Simulation summary

At the r2SCAN meta-GGA level, La3ScZn4 in P4/mmm, #123 shows a length of lattice vector a of 3.537 Å and a unit-cell edge length c of 15.45 Å.

At the r2SCAN meta-GGA level, a Li dopant on a Pd site (next to 3 Cd and 6 La) in LaPdCd in P31m, #157 (1 out of 9) shows a length of lattice vector a of 7.767 Å, a unit-cell edge length c of 4.161 Å, a mean dopant-site bond length (CN = 9) of 3.155 Å and an atomic volume change ΔΩ/Ω_0 of 1.036 %.

According to DFT (PBEsol), Rh8Co in I4/mmm, #139 (remark: not the ground state) has a length of lattice vector a of 7.956 Å, a unit-cell edge length c of 3.750 Å, a density of 12.34 g cm⁻³, an average nearest-neighbor distance ⟨d_NN⟩ of 2.629 Å and a min. internuclear distance of 2.619 Å.

At the DFT (PBEsol) level, a S dopant on an O site (site 5 of 7) in BaV2P4O14 in P-1, #2 (1 out of 28) shows a length of lattice vector a of 6.296 Å, a lattice parameter b of 6.306 Å, a unit-cell edge length c of 7.956 Å, a ⟨d_NN⟩ at the dopant site of 2.006 Å and an atomic volume change ΔΩ/Ω_0 of 3.142 %.

According to r2SCAN meta-GGA, Ge5Si2C in Pm, #6 has a length of lattice vector a of 6.541 Å, a lattice parameter b of 3.785 Å, a unit-cell edge length c of 6.577 Å and a conventional unit cell angle β of 109.7 degrees.

In the lab, ZrPtSi (Pnma) shows a = 6.597, b = 3.902, c = 7.54 Å (295 K, diffraction, on the paper's own axes). According to r2SCAN meta-GGA, ZrPtSi in Pnma, #62 has a length of lattice vector a of 6.630 Å, a lattice parameter b of 3.913 Å, a unit-cell edge length c of 7.566 Å, a density of 10.64 g cm⁻³, an average nearest-neighbor distance ⟨d_NN⟩ of 2.579 Å and an average distance d_avg from Si to the 9 nearest atoms of 2.670 Å.

At the r2SCAN meta-GGA level, Cu4Zn4Al in I4/mmm shows a length of lattice vector a of 7.790 Å, a unit-cell edge length c of 3.801 Å, a density of 7.814 g cm⁻³, an average nearest-neighbor distance ⟨d_NN⟩ of 2.575 Å and a min. internuclear distance of 2.572 Å.

At the r2SCAN meta-GGA level, S substituting for P (next to 3 Nb and 3 Ti) in TiNb3C2P2 in P3m1 (1 in 8) shows a length of lattice vector a of 3.279 Å, a unit-cell edge length c of 11.48 Å, a mean dopant-site bond length (CN = 6) of 2.563 Å and an atomic volume change ΔΩ/Ω_0 of -0.015 %.

At the HSE06 hybrid DFT level, a S dopant on an O site (site 2 of 3) in Al4CO4 (aluminum tetraoxycarbide) in Cmc21, #36 (6.25% S-doped) shows a length of lattice vector a of 5.814 Å, a lattice parameter b of 8.592 Å, a unit-cell edge length c of 9.139 Å, a mean dopant-site bond length (CN = 3) of 2.194 Å and an atomic volume change ΔΩ/Ω_0 of 2.310 %.

According to r2SCAN meta-GGA, Sc4CSn2 in I4/mmm, #139 has a length of lattice vector a of 4.451 Å, a unit-cell edge length c of 14.95 Å, a density of 4.814 g cm⁻³, an average nearest-neighbor distance ⟨d_NN⟩ of 2.479 Å and a min. internuclear distance of 2.225 Å.

According to r2SCAN meta-GGA, AgBiSTe in P4/nmm, #129 has a length of lattice vector a of 4.613 Å, a unit-cell edge length c of 9.718 Å, a density of 7.652 g cm⁻³, an average nearest-neighbor distance ⟨d_NN⟩ of 2.827 Å and a min. internuclear distance of 2.743 Å.

According to r2SCAN meta-GGA, BaSrMg4 in F-43m, #216 has a length of lattice vector a of 9.233 Å.